First-principles data

compound  symmetry  expt.  method  volume [Å³/atom]
C3NH5Br  P-1  volume = 10.66 Å³/atom (100 K, diffraction)  HSE06+D3  10.8
Rb₂PtTe₂  Immm  -  r²SCAN  35.4
Rh₂NiAl  Fm3̄m  -  GGA-PBEsol  12.7
Nb₃Ir₄Zn  P4/mmm  -  r2SCAN+D3(BJ)-ATM  15.2
BaSrAl₄S₈  C222  -  OFR2  23.9
Y₅PdIn₄  P4/mmm  -  GGA-PBEsol  24.6
Zr₄Fe₃RuCo₁₆  P4̄3m  -  GGA-PBEsol  12.3
NaSO₄  P1̄  volume = 12.66 Å³/atom (150 K, diffraction)  HSE  13.2
Ag₄AuSnBi₂  P4̄m2  -  PET-MAD-S 1.6 (machine-learned potential)  21.9
KBiSeTe  R3m  -  GAM  36.5
BaMgAgGa  R3m  -  GGA-PBEsol  27.4
PbCd₄Te₅  Imm2  -  GGA-PBEsol  36.4
ScRu₂CoGa₄  R3̄m  -  r²SCAN  14.1
Pb₂CdS₃  Immm  -  r²SCAN  24.5
Nb2MoSi2  P4/mbm  -  AM05  15.0
AgSbSe  Pnma  -  PET-OMAD-S (machine-learned potential)  28.4
Nb6Cr7  R-3m  -  r²SCAN  14.7
AlYO₃  C2/m  AlYO3 (P63/mmc): volume = 12.34 Å³/atom (diffraction)  GGA-PBEsol  12.3
ordered Cs₁.₅Rb₁.₅Bi  P3m1  -  GGA-PBEsol  52.6
TiMnFeAl  F4̄3m  -  MACE-MPA-0 (machine-learned potential)  12.7
Ca₃SeC₃  P6̄m2  -  r²SCAN  19.1
Nb₃Se  Pm3̄n  -  HSE  16.5
Y₅Sc₃As₂P₆  R3̄m  -  r²SCAN  21.9
MgLaAg₂  P6₃/mmc  -  GGA-PBEsol  23.2
Sn₂HfZrS₆  Pmc2₁  -  r²SCAN  24.7
Y₃PtZn₂  P3̄m1  -  r2SCAN+SOC  21.9
TiReMoS₃Se₃  Cm  -  r2SCAN+D3(BJ)  19.3
Mg2ZrIr3  Cmmm  -  r²SCAN  15.7
RhAsS  Pca2₁  -  HSE  16.0
CdZn3Te4  Cm  -  r²SCAN  30.1
LaSc₂Ga₂  I4/mmm  -  r²SCAN  24.2
Mo₂O₃  R3̄c  -  r²SCAN  10.5